Within DFT-HSE06, Eu2NI in R-3m is found to have a calculated min. direct gap of 0.85 eV.
Within DFT-HSE06, AgMnS2 in P-1, No. 2 is found to have a calculated min. direct gap of 1.49 eV.
Within GW (G0W0@r²SCAN), silver bismuth tungstate (AgBiW2O8) in C2/m, No. 12 is found to have a calculated min. direct gap of 4.28 eV, a quasiparticle residue at the top of the valence band of 0.76, a spectral weight of the quasiparticle peak at the CBM of 0.79, a calculated band gap with SOC of 3.74 eV and a calculated smallest direct gap including spin–orbit coupling (SOC) of 3.86 eV.
Within DFT-r2SCAN, Fr2TlPdF6 in Fm-3m, No. 225 is found to have a calculated min. direct gap of 0.49 eV and a calculated band gap with SOC of 0.29 eV.
In the lab, Mg3N2 (Ia-3) shows a band gap of 2.8 eV. anti-bixbyite trimagnesium dinitride was studied in GW (G0W0@r²SCAN), where its calculated min. direct gap equals 3.29 eV, its quasiparticle residue at the top of the valence band equals 0.75 and its spectral weight of the quasiparticle peak at the CBM equals 0.81.
BaSr2Te3 in Immm, No. 71 was studied in DFT-HSE06, where its calculated min. direct gap equals 2.87 eV, its calculated band gap with SOC equals 2.08 eV and its calculated smallest direct gap including spin–orbit coupling (SOC) equals 2.71 eV.
C9H11FN2O3 in P-1 was studied in DFT-HSE06, where its calculated min. direct gap equals 4.12 eV and its calculated band gap with SOC equals 4.12 eV.
Within DFT-HSE06, La3Sb5O12 in I-43m, No. 217 is found to have a calculated min. direct gap of 4.31 eV, a calculated band gap with SOC of 4.30 eV and a calculated smallest direct gap including spin–orbit coupling (SOC) of 4.30 eV.
KIn2NpCl6 in R3, No. 146 was studied in DFT-HSE06, where its calculated min. direct gap equals 3.60 eV.
Within DFT-HSE06, AcRuO4Br in C2/m, No. 12 is found to have a calculated min. direct gap of 2.12 eV.
Within DFT-HSE06, CoB2S4O16 in P21/c is found to have a calculated min. direct gap of 5.10 eV.
diuranium trinitride (U2N3) in Ia-3, No. 206 was studied in DFT-HSE06, where its calculated min. direct gap equals 0.45 eV.
Within DFT-HSE06, LiNbSeS in P-3m1, No. 164 is found to have a calculated min. direct gap of 1.80 eV and a calculated band gap with SOC of 1.02 eV.
CdSn2S2Br2 in C2/m, No. 12 was studied in DFT-HSE06, where its calculated min. direct gap equals 2.53 eV, its calculated band gap with SOC equals 2.36 eV and its calculated smallest direct gap including spin–orbit coupling (SOC) equals 2.52 eV.
LiCl3 in P21/m was studied in DFT-HSE06, where its calculated min. direct gap equals 3.56 eV and its calculated band gap with SOC equals 3.53 eV.
Y4CoAt5 in C2/m was studied in DFT-HSE06, where its calculated min. direct gap equals 0.34 eV.
Within r²SCAN+rVV10, LaNdH2I4 in P-6m2 (remark: 4f levels left out) is found to have a calculated min. direct gap of 3.17 eV, a calculated band gap with SOC of 3.04 eV and a calculated smallest direct gap including spin–orbit coupling (SOC) of 3.04 eV.
Within DFT-HSE06, Sn2Se3S in R-3m, No. 166 is found to have a calculated min. direct gap of 1.14 eV, a calculated band gap with SOC of 1.02 eV and a calculated smallest direct gap including spin–orbit coupling (SOC) of 1.02 eV.
Within DFT-HSE06, NaTl2PS4 in I-42m is found to have a calculated min. direct gap of 2.01 eV, a calculated band gap with SOC of 1.72 eV and a calculated smallest direct gap including spin–orbit coupling (SOC) of 1.78 eV.
Within DFT-HSE06, K3WF8 in Cmc2_1, No. 36 is found to have a calculated min. direct gap of 2.07 eV.
Within DFT-HSE06, Cs3BaCd2Cl9 in P-3m1 is found to have a calculated min. direct gap of 4.63 eV and a calculated band gap with SOC of 4.61 eV.
K4CrO5 in I4, No. 79 was studied in DFT-r2SCAN, where its calculated min. direct gap equals 1.52 eV.
Rb2H(BH4) in Imm2 was studied in DFT-HSE06, where its calculated min. direct gap equals 4.84 eV and its calculated band gap with SOC equals 4.84 eV.
La3CoO7 in Cmcm was studied in DFT-HSE06, where its calculated min. direct gap equals 0.47 eV.